BiAgO2 [#12], (010) slab, 3.5 Å slab / DFT-HSE06 / ionization potential: 5.6 eV
Cs2ClBr [#166], (10-10) slab, 8.9 Å slab / HSE06@PBE / ionization potential: 6.1 eV
SnGeSiN4 [P21/m], (100) surface, 14.2 Å film / HSE06+D3(BJ) / ionization potential: 5.1 eV
alpha-TiNBr [Pmmn], sheet, 2 layers / DFT (LDA) / ionization potential: 6.4 eV
Ge2SSe [#11], 2D slab, 2 layers thick / rev-vdW-DF2 / ionization potential: 4.8 eV; vs expt.: Ge2SSe (alloy, Pnma): ionisation energy 5.6 eV (XPS)
CuPt-ordered GaInP2, (11-20) slab, 7.9 Å slab / HSE06@PBE / ionization potential: 5.4 eV
Ruddlesden-Popper Ba2PbO4 [I4/mmm], (001) surface, 19.9 Å film / PBE0@PBE / ionization potential: 5.5 eV
berndtite (stannic sulfide) [#164], 2D slab, 1L / LDA+SOC / ionization potential: 6.9 eV; vs expt.: SnS2 (P-3m1): ionisation energy 6.54 eV